Simulation summary

LiAg2CrF6 (space group P21/c) by PBE+U → largest spin moment on one atom 2.920 μB
Ba$_3$NiAgHg$_9$ (space group Pmm2) by PBE → largest spin moment on one atom 0.000 μB
Ba$_3$SrNi$_4$F$_{16}$ (space group Cm) by r2SCAN → largest spin moment on one atom 1.760 μB
ilmenite-type MnNiO3 (space group R-3), +3% uniaxial strain along [1-100] by PBE (remark: not the ground state) → largest spin moment on one atom 2.920 μB, energy relative to the unstrained cell 6.021 meV/atom, uniaxial stress, positive in tension 6.833 GPa; vs experiment: unstrained MnNiO3 (R-3): ordered moment = 2.2 μB (for Mn, neutron diffraction)
BiFeO$_3$ (space group R3m), in the BiRuO$_3$ lattice by PBE → largest spin moment on one atom 3.450 μB; vs experiment: unstrained BiFeO3 (R3c): ordered moment = 3.75 μB (for Fe)
Mg$_4$Ni$_6$SbO$_{12}$ (space group P1) by PBE+U → largest spin moment on one atom 2.080 μB
PbMnPtO$_4$ (space group Pbam) by r2SCAN → largest spin moment on one atom 4.490 μB
Co2WMoO8 (space group P2) by PBEsol → largest spin moment on one atom 2.484 μB
FeLiOS (space group P4/nmm) by r2SCAN (remark: not the ground state) → largest spin moment on one atom 4.040 μB
spinel V$_3$O$_4$ by HSE06 → largest spin moment on one atom 2.270 μB
AgFeGeO4 (space group P6222) by r2SCAN → largest spin moment on one atom 4.050 μB
FeB2O4 (space group C2/c) by r2SCAN → largest spin moment on one atom 3.690 μB
TaNiSi (space group Pnma) by PBE → largest spin moment on one atom 0.000 μB
Ta$_4$Cr$_3$Pt$_5$ (space group Amm2) by PBE → largest spin moment on one atom 1.480 μB
AgCrS$_2$ (space group R3m) by PBEsol → largest spin moment on one atom 2.789 μB; vs experiment: ordered moment = 2.66 μB (for Cr, at 1.5 K, by neutron diffraction, on a powder)
MnNb$_2$O$_6$ (space group P4$_2$/mnm) by PBEsol → largest spin moment on one atom 3.840 μB